compound, space group, system, method, remark, computed band gap [eV], experiment
GeMg₄O₈Si, "I4̄, no. 82", -, HSE06, -, 5.33, -
Al₂CdS₄, "I4̄, no. 82", at 4 GPa, HSE06@PBE, -, 4.21, "Al2CdS4 (I-4) at ambient pressure: band gap = 3.94 eV (single crystal, 85 K, transmittance and reflectance)"
ordered NaCl₀.₅Br₀.₅, "R3̄m, no. 166", -, revPBE, -, 4.82, -
ε-FeSi, P213, -, HSE06, "doubtful: the step to a band edge, which was taken from another method's bands, may not hold here", 1.41, "band gap = 0.06 eV (cubic, approximate, below 100 K; gap closes at higher temperature)"
CdHg₂Te₃, "P3m1, no. 156", -, HSE06, "doubtful: differences from other cells or methods may come from unequal k-meshes, smearings or other settings", 0.37, -
ReS₈TaTi₂, "P2/m, no. 10", -, LDA, -, 0.00, -
F₄NaY, "R3̄m, no. 166", +1% uniaxial strain along [0001], HSE06, -, 8.82, -
O₃W, "Cmcm, no. 63", -, LDA, -, 0.63, O3W (P21/c): band gap = 2.8 eV (approximate)